Calculated properties

compound	symmetry	system	functional	result	experiment
Cl3 Cr1 Tl1	No. 140	-	r2SCAN+U	calculated band-gap energy 0.06 eV	-
CeIr3B2	P6/mmm	-	GGA-PBE	E_f -0.66 eV per atom	-
Lu2 Se4 Sr1	No. 62	-	HSE	calculated band-gap energy 2.17 eV	-
Ba1 Cu1 S3 Y1	No. 63	-	r2SCANh	E_f -2.04 eV per atom	-
K1 Mn2 P2	No. 62	-	r²SCAN	largest site-resolved magnetic moment 3.75 μB; saturation magnetisation μ_0M_s 0.00 T; spin polarization ratio at the Fermi energy (absolute value) 0.0 %; FM stabilisation energy against the most favourable competing order -111 meV per magnetic atom	-
Ir1 Np1 Si1	No. 62	-	GGA-PBE	largest site-resolved magnetic moment 3.28 μB; saturation magnetisation μ_0M_s 0.00 T; spin polarization ratio at the Fermi energy (absolute value) 0.0 %; FM stabilisation energy against the most favourable competing order -29 meV per magnetic atom	-
Co1 Mn2 Ni1	No. 44	-	r²SCAN	largest site-resolved magnetic moment 3.49 μB; saturation magnetisation μ_0M_s 0.00 T; spin polarization ratio at the Fermi energy (absolute value) 0.0 %; FM stabilisation energy against the most favourable competing order -27 meV per magnetic atom	-
B4 Ti1 Zr1	No. 191	-	GGA-PBE	volume 9.4 Å³/atom	-
Co2 F5	No. 71	-	r2SCAN+U	net spin moment 0.00 μB/atom	-
strontium fluoroiodide	No. 166	-	HSEsol	calculated band-gap energy 4.09 eV	-
potassium dichloroargentate	No. 186	-	r2SCAN+rVV10	volume 24.9 Å³/atom	-
Cs1 O3 Pa1	No. 227	-	r²SCAN	net spin moment 0.00 μB/atom	-
Ge2 Pd2 U1	No. 139	-	r²SCAN	largest site-resolved magnetic moment 2.56 μB; saturation magnetisation μ_0M_s 0.00 T; spin polarization ratio at the Fermi energy (absolute value) 0.0 %; FM stabilisation energy against the most favourable competing order -55 meV per magnetic atom	ordered moment = 1.97 μB (powder, for U, 4.2 K, neutron diffraction)
disilyl telluride	No. 2	-	r2SCAN+D4	crystal density 2.23 g/cc	-
Ba1 Fe3 O6	No. 12	-	r2SCAN+U	largest site-resolved magnetic moment 3.94 μB; saturation magnetisation μ_0M_s 0.00 T; FM stabilisation energy against the most favourable competing order -8 meV per magnetic atom	-
Br1 Ir1 Th1	No. 129	-	r2SCAN+rVV10	volume 24.9 Å³/atom	-
I1 K2 O1 Rb1	No. 123	-	HSE	calculated band-gap energy 1.97 eV	-
lithium fluoride	-	-	r2SCAN+rVV10	shear modulus 60 GPa; Young's modulus 145 GPa	shear modulus = 48.82 GPa (NaCl structure, polycrystal, 298 K, Voigt-Reuss-Hill average of single-crystal constants, from single-crystal elastic constants), Young's modulus = 116 GPa (cubic, polycrystal, 293 K)
Ba2SbCl	R-3m	-	r2SCAN+rVV10	crystal density 4.60 g/cc; signed distance to the hull of all other phases (positive above) 76 meV per atom; atomisation energy per atom 4.07 eV per atom	-
Th2C15	C2/m	no spin	r2SCAN+rVV10	E_f -0.02 eV per atom	-
tetragonal sodium thioantimonate	No. 114	-	GGA-PBE	bulk modulus 19 GPa	-
As1 O6 Rb2 V1	No. 4	-	r²SCAN	shear modulus 10 GPa; Young's modulus 26 GPa	-
Rb1 Ta1 Te3	No. 194	-	HSEsol	volume 35.2 Å³/atom	-
F4 Hg1 Zn1	No. 65	-	r²SCAN	crystal density 6.75 g/cc; signed distance to the hull of all other phases (positive above) 57 meV per atom; atomisation energy per atom 2.95 eV per atom	-